Computed values

PBEsol predicts that C1 Li1 [P$\bar{6}$m2] has a density of states within about 0.2 eV of the Fermi level of 0.312 states/eV per atom and an energy relative to the Immm structure of 1515 meV/atom.

WC predicts that Cu2FeSnS4 [I-42m] has a density of states within about 0.2 eV of the Fermi level of 0.365 states/eV per atom, a spin polarisation near the Fermi level of -61.29 % and a largest spin moment on one atom of 3.070 μB.

PBEsol gives tellurium [Pm$\bar{3}$m] (+1.5% (110) biaxial strain) a density of states within about 0.2 eV of the Fermi level of 0.576 states/eV per atom, an energy relative to the unstrained cell of 2.808 meV/atom and a mean in-plane stress, positive in tension of 0.728 GPa.

PBEsol predicts that P1 Te3 Y4 [Pm$\bar{3}$m] (remark: doubtful) has a density of states within about 0.2 eV of the Fermi level of 0.428 states/eV per atom.

LDA predicts that Co1 Ge1 Ni1 Si1 [Pmn2$_1$] (-3.6% (001) biaxial strain, out-of-plane dimension fixed) has a density of states within about 0.2 eV of the Fermi level of 0.327 states/eV per atom, an energy relative to the unstrained cell of 48.37 meV/atom and a mean in-plane stress, positive in tension of -19.80 GPa.

PBE predicts that As2 Ca1 Pd2 [I4/mmm] (+2% (001) biaxial strain) has a density of states within about 0.2 eV of the Fermi level of 0.392 states/eV per atom, an energy relative to the unstrained cell of 3.993 meV/atom and a mean in-plane stress, positive in tension of 1.642 GPa.

PBE gives indium bismuthide [Immm] (uniaxial [100] strain of +1%) a density of states within about 0.2 eV of the Fermi level of 0.438 states/eV per atom and a mean Fermi velocity of 11.50 10⁵ m/s.

SCAN gives Co1 Cu1 In3 [P3m1] a density of states within about 0.2 eV of the Fermi level of 0.372 states/eV per atom.

rev-vdW-DF2 gives F1 Mo1 P1 [P$\bar{6}$m2] a density of states within about 0.2 eV of the Fermi level of 0.878 states/eV per atom and a spin polarisation near the Fermi level of 35.46 %.

PBEsol gives As1 Cu1 Fe1 Sb1 [P3m1] a density of states within about 0.2 eV of the Fermi level of 0.677 states/eV per atom and a mean Fermi velocity of 3.552 10⁵ m/s.

LDA predicts that CuAgInSn [P3m1] has a density of states within about 0.2 eV of the Fermi level of 0.370 states/eV per atom and a mean Fermi velocity of 9.875 10⁵ m/s.

PBE+D3(BJ) gives a two-dimensional crystal of Mo2 Se3 Te5 V2 a density of states within about 0.2 eV of the Fermi level of 0.498 states/eV per atom.

PBEsol gives a sheet of NbMoS3Se a density of states within about 0.2 eV of the Fermi level of 0.574 states/eV per atom.

Experiment gives Cu (Fm-3m) a shear modulus of 48.3 GPa (293 K, isotropic aggregate), a Young's modulus of 124 GPa (wire), a C11 of 166.1 GPa (fcc, single crystal, 298 K, adiabatic) and a C12 of 121.4 GPa (single crystal, 300 K). PBE gives copper [Fm$\bar{3}$m] a density of states within about 0.2 eV of the Fermi level of 0.305 states/eV per atom, a mean Fermi velocity of 10.89 10⁵ m/s, a shear modulus (Hill average) of 50.24 GPa, a Young's modulus (Hill average) of 134.4 GPa, an elastic constant C11 of 172.9 GPa and an elastic constant C12 of 120.7 GPa.

PBE predicts that As1 I1 Nb1 [Cm] has a density of states within about 0.2 eV of the Fermi level of 0.561 states/eV per atom.

optB86b-vdW gives Cu1 Ni2 Sn1 [F$\bar{4}$3m] (under 1.5 GPa pressure) a density of states within about 0.2 eV of the Fermi level of 0.549 states/eV per atom and a mean Fermi velocity of 6.241 10⁵ m/s.

PBE predicts that As1 Ga2 Hg1 Li2 [P3m1] has a density of states within about 0.2 eV of the Fermi level of 0.186 states/eV per atom.

PBEsol gives hcp magnesium (-3.6% (11$\bar{2}$0) biaxial strain, out-of-plane dimension fixed) (remark: doubtful) a density of states within about 0.2 eV of the Fermi level of 0.361 states/eV per atom.

PBEsol gives La1 O6 Ti2 Y1 [Fm$\bar{3}$m] a density of states within about 0.2 eV of the Fermi level of 0.381 states/eV per atom.

LDA gives In1 Na1 O1 [P4/mmm] a density of states within about 0.2 eV of the Fermi level of 0.211 states/eV per atom and a mean Fermi velocity of 5.740 10⁵ m/s.

SCAN predicts that L12 Pt$_3$Sn has a density of states within about 0.2 eV of the Fermi level of 0.294 states/eV per atom and a mean Fermi velocity of 3.370 10⁵ m/s.

LDA (VWN) predicts that cobalt iodide [P4/mmm] (remark: not the ground state) has a density of states within about 0.2 eV of the Fermi level of 1.914 states/eV per atom, a mean Fermi velocity of 2.282 10⁵ m/s, a spin polarisation near the Fermi level of -80.32 % and a largest spin moment on one atom of 1.807 μB.

PBEsol gives PbNbO3 [Pm-3m] (-3.6% biaxial strain in the (001) plane) a density of states within about 0.2 eV of the Fermi level of 0.372 states/eV per atom, an energy relative to the unstrained cell of 45.56 meV/atom and a mean in-plane stress, positive in tension of -16.76 GPa.

LDA predicts that NbSn2Se6 [C2/m] (on the lattice of NbPt2Se6) has a density of states within about 0.2 eV of the Fermi level of 0.294 states/eV per atom.